DFT results

HSE06 fit to orders run on Mg4VO5 (C2/m), transition: Néel finished: mean-field Néel temperature by the fit to orders in HSE06 = 581 K, Curie-Weiss temperature by the fit to orders in HSE06 = -611 K, magnon bandwidth by the fit to orders in HSE06 = 99 meV, magnon speed by the fit to orders in HSE06 = 44.4 km/s
HSE06 fit to orders run on 4H-SrMnO3 (P63/mmc), transition: Néel finished: mean-field Néel temperature by the fit to orders in HSE06 = 278 K, Curie-Weiss temperature by the fit to orders in HSE06 = -317 K, magnon bandwidth by the fit to orders in HSE06 = 47 meV, magnon speed by the fit to orders in HSE06 = 13.7 km/s
HSE06 fit to orders run on LiSr3RuO6 (R-3c), transition: Néel finished: mean-field Néel temperature by the fit to orders in HSE06 = 59 K, Curie-Weiss temperature by the fit to orders in HSE06 = -56 K, magnon bandwidth by the fit to orders in HSE06 = 11 meV, magnon speed by the fit to orders in HSE06 = 6.7 km/s
HSE06 fit to orders run on V2Si2O7 (P-1), transition: Néel finished: mean-field Néel temperature by the fit to orders in HSE06 = 44 K, Curie-Weiss temperature by the fit to orders in HSE06 = -14 K
HSE06 fit to orders run on CrF3 (R-3c), transition: Néel finished: mean-field Néel temperature by the fit to orders in HSE06 = 35 K, Curie-Weiss temperature by the fit to orders in HSE06 = -32 K, magnon bandwidth by the fit to orders in HSE06 = 6 meV, magnon speed by the fit to orders in HSE06 = 2.1 km/s [experiment: Curie-Weiss temperature -124 K]
HSE06 fit to orders run on molybdenum trifluoride (R-3c), transition: Néel finished: mean-field Néel temperature by the fit to orders in HSE06 = 111 K, Curie-Weiss temperature by the fit to orders in HSE06 = -111 K, magnon bandwidth by the fit to orders in HSE06 = 19 meV, magnon speed by the fit to orders in HSE06 = 7.1 km/s
HSE06 fit to orders run on BaCoO2 (P3121), transition: Néel finished: mean-field Néel temperature by the fit to orders in HSE06 = 293 K, Curie-Weiss temperature by the fit to orders in HSE06 = -310 K, magnon bandwidth by the fit to orders in HSE06 = 50 meV, magnon speed by the fit to orders in HSE06 = 16.9 km/s
HSE06 fit to orders run on BiMnVO5 (P-1), transition: Néel (remark: from a doubtful fit) finished: mean-field Néel temperature by the fit to orders in HSE06 = 14 K, Curie-Weiss temperature by the fit to orders in HSE06 = -7 K, magnon bandwidth by the fit to orders in HSE06 = 2 meV, magnon speed by the fit to orders in HSE06 = 0.8 km/s
HSE06 fit to orders run on cobalt(III) fluoride (C2/c), transition: Néel finished: mean-field Néel temperature by the fit to orders in HSE06 = 453 K, Curie-Weiss temperature by the fit to orders in HSE06 = -474 K, magnon bandwidth by the fit to orders in HSE06 = 59 meV, magnon speed by the fit to orders in HSE06 = 19.5 km/s
HSE06 fit to orders run on rocksalt nickel(II) oxide, transition: Néel finished: mean-field Néel temperature by the fit to orders in HSE06 = 439 K, Curie-Weiss temperature by the fit to orders in HSE06 = -401 K, magnon bandwidth by the fit to orders in HSE06 = 119 meV, magnon speed by the fit to orders in HSE06 = 40.5 km/s [experiment: Curie-Weiss temperature -1310 K, highest magnon energy 117 meV (roughly, at 78 K, by inelastic neutron scattering, on a crystal with four domains)]
HSE06 fit to orders run on Ba2CuTeO6 (I4/mmm), transition: Néel finished: mean-field Néel temperature by the fit to orders in HSE06 = 78 K, Curie-Weiss temperature by the fit to orders in HSE06 = -67 K, magnon bandwidth by the fit to orders in HSE06 = 43 meV, magnon speed by the fit to orders in HSE06 = 24.2 km/s
HSE06 fit to orders run on barium monoferrite (Cmc21), transition: Néel finished: mean-field Néel temperature by the fit to orders in HSE06 = 1257 K, Curie-Weiss temperature by the fit to orders in HSE06 = -1269 K, magnon bandwidth by the fit to orders in HSE06 = 131 meV, magnon speed by the fit to orders in HSE06 = 36.3 km/s